Simulation summary

PBE+D3(BJ) gives BiInSe<sub>3</sub> in R3m, #160 a calculated energy gap of 0.7 eV. As measured, BiInSe3 (alloy, R-3m) has a band gap of 0.85 eV (film, optical).
DFT-LDA predicts that ordered GeSe<sub>0.75</sub>Te<sub>0.25</sub> in Cmc2<sub>1</sub>, #36 has a calculated energy gap of 0.5 eV.
r2SCAN+D3(BJ) gives a sheet of Sb<sub>3</sub>GaSe<sub>4</sub>Te<sub>2</sub> in Cm, #8 (2-layer stack) a calculated energy gap of 0.2 eV.
DFT-LDA gives GaAlSb2 in P-4m2 a calculated energy gap of 0.5 eV.
r2SCAN+rVV10 predicts that a MnP-type platinum monogermanide(001) slab (9.1 Å slab) has a calculated energy gap of 0.0 eV. Experiment gives bulk PtGe (B31, Pnma) a band gap of 0 eV (a metal, no gap).
GGA-PBEsol gives a Co<sub>2</sub>AsI(11-20) slab in P-6m2, #187 (10.8 Å slab) a calculated energy gap of 0.0 eV.
GGA-PBE gives a (101) film of CuO (about 10 Å thick, with S for the outermost O) a calculated energy gap of 0.0 eV.
HSE06@PBE gives monoclinic NaOH in P21/m a calculated energy gap of 4.8 eV.
PBE0@PBE gives ordered GaTe<sub>0.25</sub>Se<sub>0.75</sub> in Cm, #8 a calculated energy gap of 2.0 eV.
HSE06@PBE gives ZrSiO4 in I41/amd a calculated energy gap of 6.9 eV. When it is measured, the band gap is 6.5 eV (body-centred tetragonal, approximate).
PBE0@PBE predicts that a sheet of PbSnO<sub>2</sub> in P4mm, #99 (1 layer thick) has a calculated energy gap of 4.1 eV.
GGA-PBE gives the (010) surface of PtCuSn2 in Pnnm (10.5 Å film) a calculated energy gap of 0.0 eV.
GGA-PBE predicts that a fergusonite yttrium niobate(010) slab (5.5 Å slab) has a calculated energy gap of 4.0 eV. When bulk YNbO4 (C2/c) is measured, the band gap is 4.1 eV (powder, absorption edge and luminescence excitation).
GGA-PBE predicts that a (110) film of TiNbRu2 (about 9 Å thick, with Ir for the outermost Ru) has a calculated energy gap of 0.0 eV.
GGA-PBEsol gives cubic cadmium telluride a calculated energy gap of 0.7 eV. When it is measured, the band gap is 1.5 eV (bulk).
GGA-PBEsol predicts that the (001) surface of GaAl4 in C2/m (18.2 Å film) has a calculated energy gap of 0.0 eV.
WC gives CdAlGaS<sub>4</sub> in C2, #5 a calculated energy gap of 2.3 eV.
r2SCAN meta-GGA gives a sheet of Sb2Te3 a calculated energy gap of 0.9 eV.
DFT-LDA gives a (001) film of MgO (about 8 Å thick) a calculated energy gap of 3.7 eV.
GGA-PBEsol gives a LaAsO<sub>3</sub>(001) slab in P2<sub>1</sub>/m, #11 (12.1 Å slab) a calculated energy gap of 2.6 eV.
GW (G0W0 from PBEsol) predicts that TiO<sub>2</sub> (titania) in P6<sub>3</sub>/mmc, #194 has a calculated energy gap of 5.7 eV. Measurements on TiO2 (anatase, I41/amd) find a band gap of 3.28 eV (commercial powder, 9 m2/g).
HSE06@PBE gives SbNbCl8 in P2 a calculated energy gap of 2.6 eV.
GGA-PBE gives a Cu3Au-type VPt<sub>3</sub>(111) slab (8.9 Å slab) a calculated energy gap of 0.0 eV.
HSE06 hybrid DFT gives an ordered Si<sub>0.5</sub>Sn<sub>0.5</sub>(010) slab in Imm2, #44 (H-terminated 11.1 Å slab) a calculated energy gap of 1.4 eV.